DFT results

| Compound | Space group | Case | Method | Remark | Result | expt. |
|---|---|---|---|---|---|---|
| Ba2TiTaO6 | P4/mmm | -1% biaxial strain in the (100) plane | PET-OMat-S (machine-learned potential) | - | E(ε) − E(0) 2.897 meV atom⁻¹; mean in-plane stress (negative in compression) -3.415 GPa | - |
| trigonal selenium | P3221, No. 154 | -3.6% (0001) biaxial strain, out-of-plane dimension fixed | r2SCAN+rVV10 | - | calculated smallest direct gap 1.002 eV | unstrained Se (P3221): smallest direct gap 1.95 eV (at an unstated temperature) |
| silver antimony selenide | P4/mmm, No. 123 | uniaxial [110] strain of +1.5%, laterally clamped | r²SCAN | - | density of states within about 0.2 eV of the Fermi energy 0.273 states/eV per atom; mean magnitude of the group velocity on the Fermi surface 4.017 10⁵ m/s; E(ε) − E(0) 1.821 meV atom⁻¹; tension-positive uniaxial stress 1.629 GPa | - |
| ordered Ga0.75Al0.25As | Pc, No. 7 | - | HSE06@PBE | - | calculated bandgap energy 1.4 eV | Ga0.75Al0.25As (alloy, F-43m): band gap 1.81 eV (film, 300 K, direct, reflectivity) |
| LaAgSb2 | P4/nmm | - | r²SCAN | doubtful: it includes the strain energy of another functional's geometry | formation enthalpy -0.8 eV/atom | - |
| Sc2AlN3 | P-3m1, No. 164 | -1% axial strain in the [11-20] direction | HSE06 | - | calculated bandgap energy 1.3 eV | - |
| LiAgCl2 | R-3m, No. 166 | - | PBE | - | formation enthalpy -1.1 eV/atom | - |
| Ge2Ga2Te5 | R3m, No. 160 | - | rev-vdW-DF2 | doubtful: the result may have an error that comes from the set-up or the analysis | maximum first-shell bond length around germanium 3.115 Å | - |
| ordered InP0.8As0.2 | I-4m2, No. 119 | +1.5% equibiaxial strain in (001) | GFN1-xTB (tight binding) | - | volume per atom 27 A^3/atom | - |
| SnPt2S3Se3 | P3m1, No. 156 | - | r²SCAN | doubtful: it includes the strain energy of another functional's geometry | formation enthalpy -0.4 eV/atom | - |
| Si3GeSn2 | Imm2, No. 44 | +1% axial strain in the [010] direction | PBEsol | - | E(ε) − E(0) 0.778 meV atom⁻¹; tension-positive uniaxial stress 1.068 GPa | - |
| La2AlNiO6 | P4/mmm | - | MACE-MPA-0 (machine-learned potential) | - | volume per atom 11 A^3/atom | - |
| Ru4Pt | P-3m1, No. 164 | - | PET-OMat-S (machine-learned potential) | - | formation enthalpy 0.0 eV/atom | - |
| wurtzite HgTe | P63mc | -1.5% biaxial strain in the (11-20) plane | Stillinger-Weber (force field) | - | E(ε) − E(0) 2.941 meV atom⁻¹; mean in-plane stress (negative in compression) -0.937 GPa | - |
| La2ScTaO7 | Cmmm | - | PBE | - | volume per atom 15 A^3/atom | - |
| Ta2Mo2O11 | R-3m, No. 166 | - | PBE+D3(BJ) | - | unit-cell parameter a 5.677 Å; c 25.28 Å; D_calc 5.152 g/cm^3; avg. NN distance r_NN 1.814 Å; shortest bond length from Ta to its first coordination sphere 1.920 Å; maximum first-shell bond length around tantalum 2.050 Å | a = 5.625, c = 25.151 Å (296 K, powder X-ray diffraction) |
| ordered W0.25Mo0.75O3 | Pm, No. 6 | - | r2SCAN+rVV10 | - | orientationally averaged effective hole mass (harmonic average) 1.729 m_e | - |
| cubic cesium lead bromide | - | - | PBE+D3(BJ) | doubtful: it includes the strain energy of another functional's geometry | total-energy difference E − E_Pnma 37.39 meV atom⁻¹ | - |
| In2GaSb3 | P3m1 | - | MACE-MPA-0 (machine-learned potential) | without LO-TO splitting | maximum zone-center phonon frequency (no LO-TO splitting) 191 cm^-1 | - |
| CaZrRh6Si4 | P6/mmm, No. 191 | - | PBE | - | formation enthalpy -0.8 eV/atom | - |
| t-hafnium oxide | - | -2.4% axial strain in the [001] direction | WC | - | calculated smallest direct gap 4.367 eV | unstrained HfO2 (monoclinic, P21/c): smallest direct gap 5.61 eV (powder, 300 K, diffuse reflectance) |
| Sc2InAl2N5 | Immm, No. 71 | uniaxial [100] strain of +3%, laterally clamped | r²SCAN | - | calculated bandgap energy 1.8 eV | - |
| In2Ga3AlSb6 | P3m1, No. 156 | - | PET-MAD-S 1.6 (machine-learned potential) | - | formation enthalpy -0.2 eV/atom | - |
| LaCoPS | P4/nmm | - | MACE-MPA-0 (machine-learned potential) | - | C11 158.0 GPa; C12 39.86 GPa; C13 104.8 GPa; C33 174.6 GPa; C44 64.11 GPa | - |
| Rb2InCrF6 | Fm-3m, No. 225 | - | r²SCAN | - | largest local magnetic moment (spin contribution) 2.900 μB | - |
| Ta2Nb4AsP5 | Imm2, No. 44 | +3% axial strain in the [001] direction | r²SCAN | - | volume per atom 16 A^3/atom | - |
| manganese(II) chloride | C2/m, No. 12 | -3.6% equibiaxial strain in (001) | HSE06 | - | magnetization M 0.0 μB/atom | - |
| PtRhCo2 | R-3m | - | MACE-MPA-0 (machine-learned potential) | without LO-TO splitting | maximum zone-center phonon frequency (no LO-TO splitting) 228 cm^-1 | - |
| CdZnGeO4 | Imma | on the lattice of CdZnSnO4 | PBEsol | - | orientationally averaged effective hole mass (harmonic average) 1.165 m_e | - |
| yttrium nickel borocarbide | I4/mmm, No. 139 | at 5 GPa | PBEsol | - | density of states within about 0.2 eV of the Fermi energy 0.453 states/eV per atom | - |
| ordered Sn0.5Si0.5O2 | P21, No. 4 | lattice parameters set to GeSiO4 values | PBE | - | calculated smallest direct gap 2.082 eV | - |
| HfSeO | - | free-standing 2D crystal | RPBE | doubtful | EA 2.5 eV | - |